Computed values

NiSi3P4 (space group I-42m, No. 121); r²SCAN; ΔEf: -0.30 eV atom⁻¹
cobalt sulfoantimonide (space group P2_13, No. 198), treated as non-magnetic; GGA-PBE; calculated Eg^dir: 0.73 eV [experiment: CoSbS (Pbca): band gap = 0.69 eV (polycrystal, Arrhenius slope of the intrinsic resistivity above 700 K)]
radium telluride (space group P6_3/mmc, No. 194); r2SCAN+rVV10; ΔEf: -1.80 eV atom⁻¹
LiLa2AsO6 (space group R-3, No. 148); HSE; calculated Eg: 5.85 eV
La4Cu2O4Se3 (space group I4/mmm, No. 139); r2SCAN+rVV10; magnetic moment: 0.00 μ_B/atom
PtThBr (space group P4/nmm, No. 129); r2SCAN+rVV10; mass density: 10.98 g/cm^3; cohesive energy Ec: 6.03 eV atom⁻¹
Na8Fe3S8 (space group C2, No. 5); GGA-PBEsol (remark: the magnetic order is undecided); magnetic moment: 0.00 μ_B/atom
Cu2Ni3O8 (space group C2/m, No. 12); r²SCAN; ΔEf: -0.81 eV atom⁻¹
triiron tetraoxide (space group I4_1/amd, No. 141), double counting: following, kelvin: 600; PBEsol+DMFT at 600 K; relative spectral weight of the magnetic ions at the poorer edge of that gap: 55 %
tungsten dinitride (space group P-3m1, No. 164); GGA-PBE; mass density: 7.76 g/cm^3; energy relative to the most stable decomposition products: 504 meV/atom; cohesive energy Ec: 6.18 eV atom⁻¹ [experiment: WN2 (hexagonal): density = 7700 kg/m³]
RaVF6 (space group R-3m, No. 166); derived from the filling of voids (a learned potential's choice of filling); Li insertion capacity: 67 mAh/g
MnIrPtZn (space group P4mm, No. 99); r²SCAN; largest atom-resolved magnetic moment: 3.83 μB; magnetization: 0.00 T; absolute DOS spin polarization at EF: 0.0 %; min(E_non-FM) − EFM: -194.1 meV per magnetic atom
CsScMo2O8 (space group P-3m1); HSE; magnetic moment: 0.00 μ_B/atom
ZrTiPb (space group I4/mmm); r²SCAN; mass density: 8.76 g/cm^3; cohesive energy Ec: 4.69 eV atom⁻¹; electronic density of states at the Fermi level N(EF): 0.54 per eV per atom
KGaF3 (space group P-3m1, No. 164); r2SCAN+rVV10; magnetic moment: 0.00 μ_B/atom
KNaCoO3 (space group Cc); r2SCAN+rVV10; calculated Eg: 1.24 eV